First-principles data

Calculations on B₅C₂ (space group C2/m) with DFT (r2SCAN) yield a density of 2.70 g/cm³ and a cohesive energy of 6.58 eV/atom.
With r²SCAN+U, we obtain for CoSiO₃ (space group C2/c) a largest atomic moment of 2.63 μB, a magnetisation of 0.00 T and a lead of parallel spins over the best other order of -3 meV per magnetic atom.
Calculations on Na₂PbI₄ (space group I4/mmm) with DFT (r2SCAN) yield an electronic permittivity by r2SCAN of 4.91.
Calculations on half-Heusler TaRuSb with DFT (r2SCAN) yield a density of 11.51 g/cm³ and a cohesive energy of 6.06 eV/atom.
Calculations on PbBiO₂Cl (space group Cmcm) with HSE06+D3 yield a calculated band gap of 2.98 eV. Measurements on it find an optical gap of 2.45 eV (at an unstated temperature, by diffuse reflectance, on a powder).
With r²SCAN+U, we obtain for WF₃ (space group Pm3̄m) a largest atomic moment of 1.50 μB, a magnetisation of 0.00 T and a lead of parallel spins over the best other order of -109.6 meV per magnetic atom.
Calculations on Cs₃Se₂S (space group P6̄2m) with r²SCAN+rVV10 yield a magnetic moment of 0.00 μB per atom.
With DFT (r2SCAN), we obtain for CeNH (space group F4̄3m) an energy above competing phases of -31 meV/atom.